Measurements on unstrained FeAl (Pm-3m) find a volume of 12.32 Å³/atom (diffraction). With LDA, we obtain for B2 iron monoaluminide (+1.2% equibiaxial strain in (001)) a volume of 11.2 Å^3/atom.

Calculations on In₆GaSbAs₆ (space group No. 160) (under 1 GPa pressure) with GGA-PBEsol yield a volume of 27.8 Å^3/atom.

With GGA-PBEsol, we obtain for Sc₂O₂Se (space group No. 139) an enthalpy of formation of -2.98 eV/atom.

With r²SCAN, we obtain for PbSiCl₆ (space group No. 149) a m_e* of 1.34 mₑ.

Calculations on CrTiCN (space group No. 8) with PET-OMat-S (machine-learned potential) yield a volume of 9.4 Å^3/atom.

Calculations on HfMoSe₄ (space group No. 10) with PBE+D3(BJ) yield an average DOS within approximately ±0.2 eV of the Fermi level of 0.591 states/eV per atom.

Calculations on WMoSe2Te2 (space group P21/m) (-0.8% biaxial strain in the (001) plane) with PBE+D3(BJ) yield a computed band gap of 0.00 eV.

Calculations on gray antimony (Sb) (+2% equibiaxial strain in (0001)) with GGA-PBE yield a wavenumber of the lowest-lying optical phonon at the Brillouin zone centre (negative if imaginary) of 83.42 cm-1.

Calculations on Sn₄S₅SeTe₂ (space group No. 8) (+4.5% (010) biaxial strain, out-of-plane dimension fixed) with r²SCAN yield a computed band gap of 0.00 eV.

Calculations on NbWS4 (space group P-6m2) with PBE+D3(BJ) yield a volume of 18.0 Å^3/atom.

Calculations on Co4SiGe3 (space group R3) with r²SCAN yield a volume of 11.6 Å^3/atom.

With LDA, we obtain for ordered Sn₀.₅Ge₀.₅S (space group No. 8) a volume of 20.9 Å^3/atom.

Calculations on In₂GaAlN₄ (space group No. 6) (uniaxial strain ε = +2% along [010]) with PET-OMat-S (machine-learned potential) yield a volume of 13.7 Å^3/atom.

Experiment gives ZrN (Fm-3m) a volume of 11.99 Å³/atom (diffraction). Calculations on rock salt zirconium nitride (space group No. 225) with r²SCAN yield a volume of 12.0 Å^3/atom.

With SevenNet-0 (machine-learned potential), we obtain for spinel ZnSc₂O₄ an incompressibility of 144 GPa.

With r²SCAN, we obtain for Hf3NbO8 (space group P2/m) (remark: doubtful) an average DOS within approximately ±0.4 eV of the Fermi level of 0.229 states/eV per atom.